Simulation summary

[PBEsol] Ba₃Au₂O₆ (space group I4/mmm): atomic volume = 17 A^3/atom
[r²SCAN] Si₇C₄Ge₃ (space group R3m), -2.25% biaxial strain in the (0001) plane, other dimensions held: computed bandgap energy = 0.0 eV
[r2SCAN+D4] rock-salt LuTe (space group Fm-3m): formation energy from the elements = -1.3 eV per atom
[r²SCAN] B11 TiCu, +1.5% uniaxial strain along [110], other dimensions held: mean nearest-neighbor separation = 2.583 Å, minimum first-shell coordination distance d_min of Ti = 2.625 Å, maximum first-shell bond length around titanium = 3.151 Å
[PET-OMAD-S (machine-learned potential)] tetragonal pentatantalum trisilicide, +1.6% biaxial strain in the (001) plane: atomic volume = 16 A^3/atom [expt.: unstrained Ta5Si3 (I4/mcm): volume 15.44 Å³/atom (diffraction)]
[SevenNet-l3i5 (machine-learned potential)] W₂MoGeSi₅ (space group Cm), -3% uniaxial strain along [010], other dimensions held: E(ε) − E(0) = 15.43 meV atom⁻¹, uniaxial stress σ (positive in tension) = -12.22 GPa
[BLYP] Mo2S3Se, sheet, -2.4% biaxial strain in its plane (remark: doubtful): IP = 5.7 eV
[HSE06] K2LiSb (space group Cmcm): computed direct gap E_g,dir = 1.565 eV
[CHGNet 0.3.0 (machine-learned potential)] FeSn2 (space group Fmmm), -1% uniaxial strain along [001]: E(ε) − E(0) = 0.281 meV atom⁻¹, uniaxial stress σ (positive in tension) = -0.518 GPa
[PBE] BaFe2S3 (space group Cmcm) (remark: doubtful): mean density of states in a window of roughly ±0.4 eV centred on E_F = 0.665 states/eV per atom
[CHGNet 0.3.0 (machine-learned potential)] Be2RuPt (space group P4/mmm), at 6 GPa: atomic volume = 11 A^3/atom
[PBEsol] In₆P₅As (space group C222): formation energy from the elements = -0.2 eV per atom
[PBEsol] InBAsSb (space group R3m), at 1 GPa: mean density of states in a window of roughly ±0.2 eV centred on E_F = 0.344 states/eV per atom, Fermi velocity averaged over the Fermi surface = 9.000 10⁵ m/s
[HSE06@PBE] antimony pentoxide (space group P2₁/c), at 2.5 GPa: computed direct gap E_g,dir = 2.014 eV
[PBEsol] RbLiAu2 (space group P4/mmm), at 8 GPa (remark: doubtful): Fermi velocity averaged over the Fermi surface = 5.410 10⁵ m/s
[PBE] rock-salt tantalum carbide: unit-cell edge length a = 4.479 Å, density = 14.26 g/cm³, mean nearest-neighbor separation = 2.239 Å [expt.: a = 4.455 Å, density 14.65 g/cm³ (cubic, single crystal, 298 K)]